First-principles data

When Mo3Al8 [C2/m] (uniaxial [010] strain of -3%) is calculated with PBEsol, the volume is 14.7 Å³/atom.
When TaTi3N4 [Pmm2] is calculated with SevenNet-0 (machine-learned potential), the volume is 10.2 Å³/atom.
We ran r2SCAN on Ga2Al3P4As [R3m] and found that its volume is 20.9 Å³/atom.
We ran PBEsol on Ti2NbWCo8 [Pmm2] (biaxially strained by -1% in the (010) plane) and found that its volume is 11.7 Å³/atom.
When TaSiGe2 [P3m1] is calculated with MACE-MPA-0 (machine-learned potential) (remark: doubtful: it relaxed to a cell whose proportions differ from the given one's by over 8%), the volume is 21.6 Å³/atom.
When W4SeTe7 [P3m1] is calculated with rev-vdW-DF2, the volume is 24.8 Å³/atom.
We ran SevenNet-0 (machine-learned potential) on NbMoO5 [Amm2] (-1% uniaxial strain along [001]) and found that its volume is 14.1 Å³/atom.
As measured, MgMn2O4 (I41/amd) has a volume of 10.88 Å³/atom (diffraction). We ran SevenNet-l3i5 (machine-learned potential) on magnesium manganese(III) oxide [Cmc21] and found that its volume is 10.1 Å³/atom.
Measurements on unstrained GeTe (Fm-3m) find a volume of 27.27 Å³/atom (diffraction). We ran PET-OMAD-S (machine-learned potential) on alpha-germanium(II) telluride [R3m] (biaxially strained by +1.5% in the (0001) plane) and found that its volume is 26.4 Å³/atom.
When Au3Pd5Sn8 [Pm] is calculated with PBEsol, the volume is 20.6 Å³/atom.
When In4AsSb3 [R3m] is calculated with PET-OMat-S (machine-learned potential), the volume is 34.8 Å³/atom.
We ran vdW-DF-cx on TiCo [Pm-3m] and found that its volume is 12.8 Å³/atom.
We ran PBEsol on Ga6AsN5 [P31m] (biaxially strained by +2.4% in the (0001) plane) and found that its volume is 13.3 Å³/atom.
We ran PBE on Pb2SnNb3O9 [P-3m1] (biaxially strained by +1.6% in the (0001) plane) and found that its volume is 13.7 Å³/atom.
When Ge2Si5 [R3m] is calculated with PET-OMAD-S (machine-learned potential), the volume is 20.7 Å³/atom.
When MgZn4O5 [I-4] is calculated with rigid-ion Morse (force field), the volume is 11.7 Å³/atom.
We ran PET-OMAD-S (machine-learned potential) on WMoGe2Si2 [Cm] (-1.2% biaxial strain in the (010) plane) and found that its volume is 13.9 Å³/atom.
When NiSbS3 [C2/m] is calculated with rev-vdW-DF2, the volume is 19.3 Å³/atom.
In the lab, CuI (P63mc) shows a volume of 28.51 Å³/atom (diffraction). We ran SevenNet-l3i5+D3(BJ) (machine-learned potential) on wurtzite copper monoiodide and found that its volume is 26.4 Å³/atom.
When Ag2In [P63/mmc] is calculated with PBEsol, the volume is 18.4 Å³/atom.
We ran PBE on RbSrLaTeO6 [F-43m] (biaxially strained by +0.8% in the (111) plane) (remark: doubtful: the cells may differ in a second way, such as a distortion that only some of them made, so their differences needn't come from the stated change) and found that its volume is 16.1 Å³/atom.
Measurements on unstrained LiNbO3 (R-3) find a volume of 11.26 Å³/atom (diffraction). We ran r2SCAN+D3(BJ) on ilmenite-type lithium metaniobate [R-3] (biaxially strained by +2.4% in the (0001) plane) and found that its volume is 11.4 Å³/atom.
Experimentally, TiO2 (P42/mnm) has a volume of 10.41 Å³/atom (diffraction). We ran PW91 on titanium(IV) oxide [P1] and found that its volume is 24.8 Å³/atom.
We ran PBE on MoGeSi [I4mm] (+1% biaxial strain in the (001) plane) and found that its volume is 14.7 Å³/atom.